DFT results

rhombohedral ordered Hf₀.₅Ti₀.₅N (R3̄m, no. 166), point defect Hf_Ti⁰, 28-atom cell
functional: rev-vdW-DF2
density of states within about 0.4 eV of the Fermi energy: 0.374 states/eV per atom

LuAuIn (P31m), Cd substituting for Au (next to 3 In and 6 Lu), 1 in 9
functional: DFT-PBEsol
density of states within about 0.4 eV of the Fermi energy: 0.304 states/eV per atom

cubic Ce₄Rh₁₂Si (Im3̄m, no. 229), point defect V_Rh⁰ (12-fold site), 34-atom cell
functional: DFT-r2SCAN
density of states within about 0.4 eV of the Fermi energy: 0.945 states/eV per atom

Ni2B (Fm-3m), neutral B vacancy, 24-atom cell
functional: DFT (LDA)
density of states within about 0.4 eV of the Fermi energy: 0.581 states/eV per atom

orthorhombic Al₃Cu₂Ir₂Ni (Cmm2, no. 35), point defect Co_Ni, 1 in 4
functional: r2SCAN+rVV10
density of states within about 0.4 eV of the Fermi energy: 0.474 states/eV per atom
spin polarisation of the electronic states near the Fermi level: 0.67 %
total magnetization of the cell: 1.768 μ_B
maximum site-projected spin moment: 1.977 μ_B

orthorhombic GaIn₂La₃Rh₂ (Amm2, no. 38)
functional: WC
density of states within about 0.4 eV of the Fermi energy: 0.738 states/eV per atom

monoclinic AlBa₂Te₄ (P2₁/m, no. 11), point defect V_Te⁰ (site 3 of 3), 28-atom cell
functional: DFT (LDA)
remark: doubtful: the cells may differ in a second way, such as a distortion that only some of them made, so their differences needn't come from the stated change
density of states within about 0.4 eV of the Fermi energy: 0.031 states/eV per atom

tetragonal CuNb₈Rh₇ (I4/mmm, no. 139), middle pair
functional: DFT-r2SCAN
density of states within about 0.4 eV of the Fermi energy: 0.823 states/eV per atom
pair interaction energy (negative = attractive): -0.012 eV

orthorhombic Cu₄In₃Sn (Pmm2, no. 25)
functional: DFT (LDA)
density of states within about 0.4 eV of the Fermi energy: 0.318 states/eV per atom

TaWSe4 (P-6m2), neutral Se-on-W antisite, 24-atom cell
functional: r2SCAN+rVV10
density of states within about 0.4 eV of the Fermi energy: 0.469 states/eV per atom

La4IrSe2S (P2/m), neutral S-on-Se antisite (site 2 of 2), 32-atom cell
functional: DFT-HSE06
density of states within about 0.4 eV of the Fermi energy: 0.497 states/eV per atom

triclinic Ag₈Au₂InSn (P1̄, no. 2)
functional: vdW-DF2
density of states within about 0.4 eV of the Fermi energy: 0.285 states/eV per atom

tetragonal AgHfPt₆ (P4/mmm, no. 123)
functional: DFT-PBEsol
density of states within about 0.4 eV of the Fermi energy: 0.768 states/eV per atom

monoclinic AgAu₃La₄ (Pm, no. 6)
functional: v2-sregTM
density of states within about 0.4 eV of the Fermi energy: 0.931 states/eV per atom

rhombohedral Ir₈O₁₅Si (R3, no. 146), close pair
functional: DFT-r2SCAN
density of states within about 0.4 eV of the Fermi energy: 0.571 states/eV per atom

orthorhombic AgGe₄Pt₃Sr₂ (C222, no. 21), point defect In_Ge (site 3 of 3), 1 in 12
functional: DFT-HSE06
density of states within about 0.4 eV of the Fermi energy: 0.351 states/eV per atom

monoclinic CGe₃Si₈ (Cm, no. 8), point defect V_Ge⁰ (next to 2 Ge and 2 Si), 36-atom cell
functional: DFT (LDA)
density of states within about 0.4 eV of the Fermi energy: 0.140 states/eV per atom

cubic LaRhSi (P2₁3, no. 198)
functional: vdW-DF2
density of states within about 0.4 eV of the Fermi energy: 0.480 states/eV per atom

orthorhombic Co₃IrSi₂ (Pmc2₁, no. 26), point defect V_Si⁰ (10-fold site), 24-atom cell
functional: DFT-PBEsol
density of states within about 0.4 eV of the Fermi energy: 1.018 states/eV per atom
spin polarisation of the electronic states near the Fermi level: -16.80 %
total magnetization of the cell: 6.614 μ_B
maximum site-projected spin moment: 0.929 μ_B

trigonal Cu₂Ga₂ScY (P3̄m1, no. 164)
functional: r2SCAN+SOC
density of states within about 0.4 eV of the Fermi energy: 0.464 states/eV per atom

LaSc2O4 (I41/amd), Mo substituting for Sc, 1 in 8
functional: DFT-PBEsol
density of states within about 0.4 eV of the Fermi energy: 0.160 states/eV per atom
spin polarisation of the electronic states near the Fermi level: -47.14 %
total magnetization of the cell: 1 μ_B
maximum site-projected spin moment: 0.720 μ_B

B2 iron monoaluminide
functional: DFT-r2SCAN
density of states within about 0.4 eV of the Fermi energy: 1.034 states/eV per atom
spin polarisation of the electronic states near the Fermi level: -79.13 %
maximum site-projected spin moment: 0.875 μ_B
experiment: ordered moment = 0 μB (for Fe)

orthorhombic titanium(II) telluride (TiTe) (Pnma, no. 62)
functional: DFT-r2SCAN
density of states within about 0.4 eV of the Fermi energy: 0.686 states/eV per atom

rhombohedral C₄Mo₃NbTi₄ (R3m, no. 160), point defect Nb_Mo⁰, 24-atom cell
functional: HISS
density of states within about 0.4 eV of the Fermi energy: 0.541 states/eV per atom